{"compound": "EuCd2As2", "space_group": "P-3m1, no. 164", "method": "GGA-PBE", "net magnetic moment [μB per atom]": 1.4, "measured": "saturation moment per atom = 1.42 μB (trigonal layered, in a saturating field, 2 K, SQUID magnetisation)"}